{"compound": "ordered Ga0.625Al0.375Te", "space_group": "P3m1", "method": "PET-MAD-S 1.6+D3(BJ) (machine-learned potential)", "cell volume per atom [Å^3/atom]": 30.5}
{"compound": "NiCoSi4", "space_group": "R-3m", "system": "biaxial ε∥ = +2%, (10-10) plane", "method": "PET-MAD-S 1.6 (machine-learned potential)", "cell volume per atom [Å^3/atom]": 13.0}
{"compound": "TaNbRu6", "space_group": "P4/mmm", "method": "GGA-PBEsol", "cell volume per atom [Å^3/atom]": 14.3}
{"compound": "HfZrGe2O8", "space_group": "Pmm2", "system": "at 8 GPa", "method": "PBE+D3(BJ)", "cell volume per atom [Å^3/atom]": 10.2}
{"compound": "AsAl2BN4", "space_group": "Pm", "method": "PET-OMat-S (machine-learned potential)", "cell volume per atom [Å^3/atom]": 9.8}
{"compound": "K2As4S7", "space_group": "C2/c", "method": "GGA-PBEsol", "cell volume per atom [Å^3/atom]": 24.3}
{"compound": "Ti3NbCo12", "space_group": "Cmmm", "system": "-0.75% biaxial strain in the (010) plane", "method": "PET-OMat-S (machine-learned potential)", "cell volume per atom [Å^3/atom]": 11.5}
{"compound": "hexagonal pentamolybdenum trisilicide", "method": "GGA-PBE", "cell volume per atom [Å^3/atom]": 14.6, "measured": "Mo5Si3 (I4/mcm): volume = 14.17 Å³/atom (diffraction)"}